DFT results

Ba1 Bi2 Ca2 in P-3m1, trigonal
functional: LDA
lowest zone-centre optic mode frequency (negative when imaginary): 55.40 cm-1

wurtzite zinc selenide in P63mc, hexagonal, [1-100] axis strained uniaxially by +2%
functional: PBEsol on HSE06 bands with spin–orbit coupling
isotropic average of the electron mobility at T = 300 K: 717.8 cm²/(V s)
μ_n (∥ stress, 300 K): 710.2 cm²/(V s)
μ_n (⊥ stress, avg., 300 K): 721.6 cm²/(V s)
hole mobility μ_h at 300 K (averaged over directions): 67.68 cm²/(V s)
300 K mobility of holes in the loading direction: 42.10 cm²/(V s)
mean hole mobility transverse to the applied stress at 300 K: 80.47 cm²/(V s)
experimental value: ZnSe (F-43m): hole mobility = 28 cm²/(V s) (300 K, undoped); unstrained ZnSe (F-43m): electron mobility = 600 cm²/(V s) (295 K)